Formula & Symmetry & System & Method & Result & measured \\
\hline
monoclinic TlRu$_2$O$_4$(PO$_4$) & C2 & - & DFT (r2SCAN) & volume 13.4 Å³ per atom & - \\
monoclinic RbBaGdH$_6$ & P2$_1$ & - & DFT (r2SCAN) & formation energy -0.54 eV per atom & - \\
monoclinic La$_4$PI$_5$ & C2/c & - & r2SCAN+rVV10 & formation energy -1.67 eV per atom & - \\
cubic Mg$_2$RhPb & Fm-3m & - & DFT (r2SCAN) & formation energy -0.13 eV per atom & - \\
orthorhombic Lu$_2$PtSi & Amm2 & - & DFT (r2SCAN) & magnetic moment 0.00 μB per atom & - \\
monoclinic LaCO & C2/m & - & DFT (r2SCAN) & magnetic moment 0.00 μB per atom & - \\
Mn4AsBr5 & Cm & - & r2SCAN+U+rVV10 & largest atomic moment 4.38 μB; magnetisation 0.00 T; lead of parallel spins over the best other order -44 meV per magnetic atom & - \\
triclinic Na$_7$Re$_2$N$_7$ & P-1 & NSP calculation & DFT (r2SCAN) & computed band gap 1.83 eV & - \\
monoclinic BiO$_2$ & C2/c & - & DFT (r2SCAN) & computed band gap 1.64 eV & optical gap 2.0 eV (monoclinic, powder, UV-Vis diffuse reflectance) \\
trigonal Zr$_{10}$Sb$_7$ & P-31m & - & DFT (r2SCAN) & density 7.70 g/cm³; cohesive energy 5.23 eV/atom; states at Fermi level 0.60 per eV per atom & - \\
Be2Al2Se5 & C2 & - & r2SCAN+rVV10 & volume 21.0 Å³ per atom & - \\
tetragonal scheelite BiVO$_4$ & - & - & DFT (r2SCAN) & density 7.06 g/cm³; energy above competing phases -62 meV/atom; cohesive energy 5.17 eV/atom & BiVO4 (pucherite, Pbcn): density 6.57 g/cm³ (calculated from X-ray cell) \\
rhombohedral RbGeCl$_3$ & R3m & - & hybrid DFT (HSE06) & computed least direct gap 2.04 eV & RbGeCl3 (P21/m): optical gap 3.9 eV (powder, UV-visible absorption edge) \\
cubic FeNiSi$_2$ & Fm-3m & - & DFT (r2SCAN) & formation energy -0.21 eV per atom & - \\
orthorhombic Tl$_2$Hg$_3$S$_4$ & Ibam & - & r2SCAN+rVV10 & density 8.16 g/cm³; cohesive energy 2.42 eV/atom & - \\
tetragonal PaGe$_2$Si & P4/mmm & - & DFT (r2SCAN) & formation energy -0.37 eV per atom & - \\
monoclinic CsBi$_2$F$_7$ & C2/c & - & DFT (r2SCAN) & formation energy -2.71 eV per atom & - \\
hexagonal CePdIn & P-62m & - & DFT (PBE) & formation energy -0.72 eV per atom & - \\
monoclinic SrLu$_2$O$_4$ & P2/m & - & hybrid DFT (HSE06) & computed band gap 4.50 eV & - \\
MgBeSiO4 & I-4 & - & DFT (r2SCAN) & magnetic moment 0.00 μB per atom & - \\
TlCuZrSe3 & Cmcm & - & HSE06, on r2SCAN's cells & HSE06 gap's slope with pressure -5.7 meV per GPa & - \\
C40 VSi$_2$ & P6$_2$22 & - & DFT (r2SCAN) & bulk modulus 188 GPa & bulk modulus 167.2 GPa (single crystal, Hill average of measured single-crystal elastic constants) \\
cubic UPt$_4$In & F-43m & - & DFT (PBE) & magnetic moment 0.00 μB per atom & - \\
tetragonal Au$_{12}$S$_5$Br$_2$ & I-42m & - & r2SCAN+rVV10 & magnetic moment 0.00 μB per atom & - \\